{"compound": "CaMg2P2", "space_group": "No. 164", "method": "PBEsol", "bulk modulus [GPa]": 60}
{"compound": "2H-copper aluminum oxide", "space_group": "No. 194", "method": "PBE+D2", "volume [Å³ per atom]": 10.1, "measured": "volume 9.99 Å³/atom (diffraction)"}
{"compound": "zinc-blende silicon carbide", "system": "at 20 GPa", "method": "PBEsol", "mean electron effective mass [electron masses]": 0.28, "measured": "SiC (zincblende, F-43m) at ambient pressure: electron mass 0.31 m_e"}
{"compound": "epsilon-Ti2N", "space_group": "P42/mnm", "system": "+3.6% biaxial strain in the (001) plane", "method": "MACE-MPA-0 (machine-learned potential)", "energy relative to the unstrained cell [meV/atom]": 33.64, "mean in-plane stress, positive in tension [GPa]": 11.31}
{"compound": "BeZn3S4", "space_group": "No. 215", "method": "PET-OMAD-S (machine-learned potential)", "volume [Å³ per atom]": 17.8}
{"compound": "Cu2O", "space_group": "Pn-3m", "system": "at 20 GPa", "method": "GW (G0W0 from PBE)", "calculated band gap [eV]": 0.66, "measured": "Cu2O (Pn-3m) at ambient pressure: band gap 2.0 eV (0 K)"}
{"compound": "HfNb2N3", "space_group": "No. 139", "method": "PBEsol", "volume [Å³ per atom]": 10.9}
{"compound": "Al2PSb", "space_group": "No. 115", "method": "LDA", "volume [Å³ per atom]": 23.9}